Calculated properties

| crystal | symmetry | case | functional | result | expt. |
|---|---|---|---|---|---|
| α-Ti | P63/mmc | - | vdW-DF3-opt2 | bulk modulus 118 GPa | bulk modulus = 108.4 GPa (α) |
| alpha-BiB<sub>3</sub>O<sub>6</sub> | - | - | PBE+D3 | static dielectric constant ε<sub>0</sub> 9 | static permittivity = 13.8 (α, single crystal, 298 K, component eps33, constant stress) |
| stibnite Sb<sub>2</sub>S<sub>3</sub> | Pnma | after r2SCAN+rVV10 structural relaxation | evGW0 | calculated energy band gap 2.0 eV | band gap = 1.7 eV (orthorhombic stibnite, single crystal, optical absorption) |
| orthorhombic CrOCl | Pmmn | - | vdW-DF-cx | elastic tensor component C<sub>33</sub> 18.5 GPa; elastic tensor component C<sub>44</sub> 9.3 GPa; elastic tensor component C<sub>66</sub> 41.8 GPa | - |
| distorted inverse spinel LiCuVO<sub>4</sub> | - | - | PBE+D3 | formation energy from the elements -1.8 eV per atom | - |
| HfB2O5 | P21/c | - | PBEsol, Reuss's bound at 300 K, on the crystal relaxed again in that | bulk modulus 220 GPa | bulk modulus = 223 GPa (single crystal, synchrotron single-crystal X-ray diffraction in a diamond anvil cell) |
| monoclinic NbF<sub>5</sub> | C2/m | - | optB88-vdW | cell parameter a 9.511 Å; b-axis length 14.365 Å; cell parameter along the c axis 4.988 Å; unit-cell angle β 98.01 ° | a = 9.627, b = 14.456, c = 5.128 Å (293 K, powder XRD, on the paper's own axes) |
| monoclinic WO3 | P21/c | on the r2SCAN structure | HISS | calculated energy band gap 3.6 eV | band gap = 2.6 eV (bulk) |
| perovskite RbMnF3 | Pm-3m | - | RPBE | cell parameter a 4.391 Å | a = 4.25 Å (cubic, X-ray diffraction) |
| Heusler Ni2TiGa | Fm-3m | - | vdW-DF3-opt2 | cell parameter a 5.850 Å | a = 5.88 Å (diffraction) |
| monoclinic CrCl<sub>3</sub> | C2/m | - | vdW-DF3-opt2 | atomic volume 22 Å³/atom | CrCl3 (P3212): volume = 22.60 Å³/atom (diffraction) |
| cubic Co<sub>2</sub>VGa | Fm-3m | - | r2SCAN+D3 | atomic volume 12 Å³/atom | volume = 12.08 Å³/atom (diffraction) |